Calculated properties

crystal  symmetry  case  measured  theory  remark  result
SnGeO4 (100) surface  Cmmm  12.9 Å thick film  -  HSE06  -  calculated direct band gap 2.311 eV
Cs2CdHgBr6  P-3m1  -  -  PBE  -  volume 38 Å3/atom
alpha-quartz SiO2 (0001) surface  -  9.1 Å thick film  SiO2 (quartz, P3121): mean surface energy 0.78 J/m² (powder)  PET-OMat-S (machine-learned potential)  -  surface energy per unit area 2.2 J m⁻²
rutile MnF2  -  Mn-site Fe, 1/8 substitution  -  PBE  -  substitutional energy 1.4 eV
Cd3ZnSe4  Pmm2  -  -  HSE06@PBE  -  calculated energy gap 1.4 eV
LaAgHf2O6  Pmn21  neutral O self-interstitial, 40-atom supercell, elemental reference states  -  revPBE  doubtful: it includes the strain energy of another functional's geometry  defect formation energy 1.3 eV
TiNb2Al9 (100) surface  C2/m  6.8 Å thick film  -  PET-OMat-S (machine-learned potential)  -  surface energy per unit area 1.6 J m⁻²
Li3Cd  Fm-3m  (110) surface, 13.9 Å film  -  LDA  -  surface energy per unit area 0.8 J m⁻²
β-Ga2O3 (100) surface  C2/m  12.1 Å thick film  electron affinity 4 eV (single crystal, (100) face, photoemission spectroscopy)  PBE  -  CBM depth below vacuum 5.0 eV
Sb2Se3  -  neutral Se-on-Sb antisite in a sheet, 35-atom cell  -  PBEsol  -  geometric thickness (center to center of the outermost atoms) 6.844 Å; mean radial displacement of the defect's first coordination shell (positive outward) -0.139 Å; max. displacement of host atoms 0.206 Å
W3MoSe8  P-6m2  neutral W vacancy (site 2 of 2), 36-atom cell  -  PBE+D3(BJ)  -  mean radial displacement of the defect's first coordination shell (positive outward) -0.039 Å; max. displacement of host atoms 0.048 Å
AuGa2  I4/mcm  -  AuGa2 (Fm-3m): volume 18.57 Å³/atom (diffraction)  PET-OMAD-S (machine-learned potential)  -  volume 18 Å3/atom